Calculated properties

CrFeLu2Si4 in #38 | r²SCAN | volume 16 Å³/atom
Br6DyLiRb2 in #225 | r2SCAN+rVV10 (remark: 4f moments left out) | net magnetic moment 0.0 μB/atom
FeMn3O4 in #16 | r2SCAN+U | formation energy -1.8 eV/atom
F6MnPb2 in #64 | r2SCAN+U | volume 14 Å³/atom
F4ORb2Re in #63 | r²SCAN | formation energy -2.6 eV/atom
Cs2As2OF10 in P21/m | HSE | net magnetic moment 0.0 μB/atom
BiCs2In in #57 | r²SCAN | volume 45 Å³/atom
KNa2BiF6 in R3 | r2SCAN+rVV10 | density 4.41 g/cm³ | energy above competing phases 36 meV/atom | cohesive energy 3.97 eV/atom
Ba3NiO4 in R-3c | GGA-PBE | volume 19 Å³/atom
Zn2PN3 in Cmc21 | r²SCAN | calculated least direct gap 3.85 eV
BaZnAsF in P4/nmm | r²SCAN | volume 21 Å³/atom
Mg4Se3Te in #187 | r2SCAN+rVV10 | formation energy -1.3 eV/atom
FeMnO5V in #15 | r²SCAN | calculated band gap 0.5 eV
Ti2CSe in P63/mmc | r²SCAN | formation energy -1.2 eV/atom
Ba5Hf4Zr2O17 in Cmmm | HSE | calculated least direct gap 4.84 eV | calculated band gap with spin-orbit coupling 4.59 eV | density 7.60 g/cm³ | energy above competing phases 26 meV/atom
Cl3Cs2Rb in #164 | r2SCAN+rVV10 | formation energy -2.3 eV/atom
Cs2RhH5 in P42nm | r²SCAN | density 3.32 g/cm³ | cohesive energy 2.56 eV/atom
LiNiO2 in #141 | r2SCAN+U | formation energy -1.5 eV/atom; vs experiment: LiNiO2 (R-3m): formation enthalpy -593.2 kJ/mol (powder, 298 K, high-temperature oxide melt drop solution calorimetry)
F8GePd in #5 | r²SCAN | static dielectric constant 6
B2Be3Ga2S9 in #1 | r²SCAN | density 2.98 g/cm³ | energy above competing phases 26 meV/atom | cohesive energy 4.35 eV/atom
InPt4Tm in #216 | PBEsol, harmonic | lowest optical phonon at Γ (negative if imaginary) by PBEsol -52 cm⁻¹ | highest phonon at Γ without the LO shift by PBEsol 254 cm⁻¹ | lowest phonon among the waves that double the cell (negative if imaginary) by PBEsol -55 cm⁻¹ | most imaginary phonon (negative, or 0 if there is none) by PBEsol -55 cm⁻¹ | top of the phonon spectrum by PBEsol 254 cm⁻¹
InO19Ta7 in #188 | HSE | net magnetic moment 0.0 μB/atom
O2SrZn in #62 | GGA-PBE | density 5.41 g/cm³ | energy above competing phases -2 meV/atom | cohesive energy 4.32 eV/atom
BBaO4Y in #174, start: r²SCAN | G₀W₀@r2SCAN | least direct gap by G0W0 from r2SCAN 6.11 eV | excess of the least direct gap over the band gap by G0W0 from r2SCAN 0.00 eV
MnTa2N4 in Fd-3m, double counting: following, kelvin: 600 | PBEsol+DMFT at 600 K, paramagnetic | paramagnet's gap by DMFT 0.5 eV | paramagnet's largest lasting local moment along one axis by DMFT 4.7 μB | largest instantaneous local moment along one axis by DMFT 4.69 μB
Br5CsRb2Tl2 in #71 | r2SCAN+rVV10 | calculated least direct gap 3.73 eV
CaGe2Pd2 in #139 | r²SCAN | bulk modulus 97 GPa
Ca2O6WZn in #146 | HSE | calculated band gap 5.0 eV
AsLiRh2 in #225 | r²SCAN | net magnetic moment 0.0 μB/atom
MnO3Ti-II | r2SCAN+U+rVV10 | net magnetic moment 0.0 μB/atom
AsO3Tl in #114, spin-unpolarized | r2SCAN+rVV10 | density 6.54 g/cm³ | cohesive energy 4.04 eV/atom
As2BaCdMg in #119 | HSE | calculated least direct gap 1.02 eV